Calculated properties

According to r²SCAN, WSnO4 (space group Pmmn, orthorhombic) has a volume of 18.9 Å³/atom. As measured, WSnO4 (Pnna) has a volume of 13.65 Å³/atom (diffraction).

At the rev-vdW-DF2 level, Hg3AsF6 (space group Immm, orthorhombic) shows a volume of 25.1 Å³/atom.